DFT results

Crystal, Space group, Case, Functional, Remark, Result, measured
Ga₂Mn₂Si, "P3̄m1, No. 164", "(101̄0) surface, 10.4 Å thick film", r2SCAN+rVV10, -, density of states within about 0.2 eV of the Fermi level 0.486 states/eV per atom; spin polarisation near the Fermi level -24.82 %; largest spin moment on one atom 3.686 μB, -
Au₄Sc₅Zr, "P4/mmm, No. 123", "(110) surface, 9.4 Å thick film", HISS, -, density of states within about 0.2 eV of the Fermi level 0.617 states/eV per atom, -
rammelsbergite (nickel diarsenide), -, "(100) surface, 7.1 Å thick film", r²SCAN, -, density of states within about 0.2 eV of the Fermi level 0.467 states/eV per atom, -
LaSnO, P4/nmm, -, MS-PBEl, -, density of states within about 0.2 eV of the Fermi level 0.243 states/eV per atom, -
Fe₃Ni, "R3̄m, No. 166", "(0001) surface, 4.0 Å thick film", r2SCAN+rVV10, -, density of states within about 0.2 eV of the Fermi level 0.642 states/eV per atom; spin polarisation near the Fermi level -57.56 %; largest spin moment on one atom 3.100 μB, -
L12 FeNi₃, -, "(311) surface, 4.2 Å thick film", optPBE-vdW, -, density of states within about 0.2 eV of the Fermi level 1.079 states/eV per atom; spin polarisation near the Fermi level -68.54 %; largest spin moment on one atom 2.959 μB, -
full-Heusler GaRu₂V, -, "(110) surface, 6.3 Å thick film", optB88-vdW, -, density of states within about 0.2 eV of the Fermi level 0.934 states/eV per atom, -
titanium monotelluride, "P4/nmm, No. 129", "2D slab, 3-layer stack", MS-B86bl, -, density of states within about 0.2 eV of the Fermi level 0.720 states/eV per atom, -
BaZnGe3, I4mm, "(100) surface, 7.1 Å film", GGA-PBEsol, doubtful, density of states within about 0.2 eV of the Fermi level 0.296 states/eV per atom, -
MgMo₂Si₂, "P4/mbm, No. 127", "(100) surface, 6.6 Å thick film", HSEsol, -, density of states within about 0.2 eV of the Fermi level 0.614 states/eV per atom, -
IrIn2, I4/mcm, "(101) surface, 10.7 Å film", HSE06, -, density of states within about 0.2 eV of the Fermi level 0.261 states/eV per atom, -
TaW₅, "C2/m, No. 12", -, GGA-PBEsol, -, density of states within about 0.2 eV of the Fermi level 0.380 states/eV per atom, -
La₃Ni₂Si₃, "Cmcm, No. 63", "(001) surface, 7.6 Å thick film", LDA, -, density of states within about 0.2 eV of the Fermi level 1.338 states/eV per atom, -
MnFe2Ni3, C2/m, -, LDA, -, density of states within about 0.2 eV of the Fermi level 1.375 states/eV per atom; spin polarisation near the Fermi level -34.93 %; largest spin moment on one atom 2.862 μB, -
IrRhW₂, -, "(110)-oriented film, ~8 Å thick, outermost Rh replaced by Cu", HSE06, -, density of states within about 0.2 eV of the Fermi level 0.557 states/eV per atom, -
Co, P6/mmm, -, PBEsol+SOC, -, "density of states within about 0.2 eV of the Fermi level 0.743 states/eV per atom; largest spin moment on one atom 1.642 μB; largest orbital moment on one atom, in size 0.069 μB", "Co (P63/mmc): ordered moment 1.71 μB (powder, for Co)"